PET-OMat-S (machine-learned potential) gives In at the Ga position (4-fold site) in monoclinic AlGa4N3P2 (C2) (1 in 12) a substitution energy of 0.97 eV. r²SCAN gives a neutral Zn antisite on the Cd site in cubic Cd3Se4Zn (P-43m) (32-atom cell) a mean outward shift of the defect site's first shell of neighbours of -0.162 Å and a largest shift of a host atom of 0.162 Å. SevenNet-l3i5 (machine-learned potential) predicts that orthorhombic HfN5NbZr3 (Imm2) has a volume of 11.9 Å³ per atom. HSEsol+SOC gives the tetragonal B2C2Sr(100) surface (P4/mbm) (13.5 Å film) a calculated smallest direct gap of 1.292 eV. r²SCAN gives tetragonal Al3Cu (I4/mmm) a density of states within about 0.4 eV of the Fermi level of 0.354 states/eV per atom. rev-vdW-DF2 gives neutral interstitial C in rhombohedral Ba8IrSr6 (R-3) (30-atom cell, from the pure elements) (remark: doubtful: it includes the strain energy of another functional's geometry) a formation energy of 1.16 eV. LDA predicts that monoclinic Br6Mg2Ni (C2/m) has a calculated widest gap near the Fermi level of 2.043 eV and a calculated gap between filled and empty levels of 0.762 eV. SOGGA11 gives Se at the Br position in rhombohedral BeBr3Cs (R3m) (1 in 27) (remark: doubtful: it includes the strain energy of another functional's geometry) a substitution energy of 2.69 eV. r²SCAN predicts that orthorhombic NiSe2 has a volume of 17.9 Å³ per atom. Experimentally, NiSe2 (Pa-3) has a volume of 17.65 Å³/atom (diffraction). HSE06 predicts that Ni at the Pt position in tetragonal AuCu6Pt (P4/mmm) (1 in 4) has a density of states within about 0.4 eV of the Fermi level of 0.183 states/eV per atom. revTPSS gives B at the C position (next to 2 Sc and 4 Ta) in orthorhombic C2ScTa (Pmmn) (25% B) a density of states within about 0.4 eV of the Fermi level of 0.279 states/eV per atom. PBEsol gives a neutral Al antisite on the Ag site in orthorhombic AgAlSe4Sn (Imma) (28-atom cell) a calculated gap between filled and empty levels of 0.000 eV.